DFT results

Formula & Symmetry & Theory & Remark & Volume [Å³ per atom] & expt. \\
\hline
Zr$_4$IrRhCo$_2$ & Amm2, orthorhombic & MACE-MPA-0 (machine-learned potential) & - & 18 & - \\
Pd$_6$AuSn & P-6m2, hexagonal & PET-MAD-S 1.6 (machine-learned potential) & - & 16 & - \\
CsRbIn$_2$As$_2$O & Cm, monoclinic & LDA & - & 27 & - \\
SrAgAl$_6$ & P4/mmm, tetragonal & PET-OMAD-S (machine-learned potential) & - & 20 & - \\
Y$_3$PtAg$_2$ & P4/mmm, tetragonal & r²SCAN & - & 23 & - \\
HfPtPdCu & I-4m2, tetragonal & GGA-PBEsol & - & 15 & - \\
CoAsO$_4$ & Imma, orthorhombic & r²SCAN & - & 10 & - \\
Pb4SnS2Se3 & R-3m & SevenNet-0 (machine-learned potential) & - & 28 & - \\
WNb6 & C2/m & PET-MAD-S 1.6 (machine-learned potential) & - & 18 & - \\
Y$_3$IrAu$_2$In$_3$ & P-62m, hexagonal & GGA-PBEsol & - & 22 & - \\
YRuSn3 & I4mm & SevenNet-l3i5 (machine-learned potential) & doubtful: it relaxed to a cell whose proportions differ from the given one's by over 8% & 26 & - \\
Tl$_2$HgSe$_2$ & Pbam, orthorhombic & PET-MAD-S 1.6 (machine-learned potential) & - & 31 & - \\
AlBN2 & R3m & r²SCAN & - & 8 & - \\
zirconium molybdate & C2/c, monoclinic & PET-MAD-S 1.6 (machine-learned potential) & - & 13 & volume = 13.00 Å³/atom (diffraction) \\
Sr$_2$GaGeN & P2$_1$/m, monoclinic & PET-OMat-S (machine-learned potential) & - & 24 & - \\
RbLi2BrCl2 & Immm & vdW-DF-cx & - & 25 & - \\
CaH$_4$O$_2$Cl$_2$ & C2/m, monoclinic & GGA-PBEsol & - & 16 & CaH4O2Cl2 (Pbcn): volume = 14.76 Å³/atom (diffraction) \\
BaSrCo4O6 & C2/m & HISS & - & 14 & - \\
Y$_4$Sc$_2$O$_9$ & P2$_1$/c, monoclinic & MACE-MPA-0+D3(BJ) (machine-learned potential) & - & 15 & - \\
NbCoSi & F-43m, cubic & revTPSS & - & 14 & - \\
Cu4SiGeSe6 & Cm & r²SCAN & - & 21 & - \\
MgLa3Y2 & P4/mmm & MACE-MPA-0 (machine-learned potential) & - & 34 & - \\
ZnPS3 & R-3 & HSE06+D3 & - & 20 & - \\
indium oxide & C2/m, monoclinic & GGA-PBEsol & - & 13 & In2O3 (R-3c): volume = 12.61 Å³/atom (diffraction) \\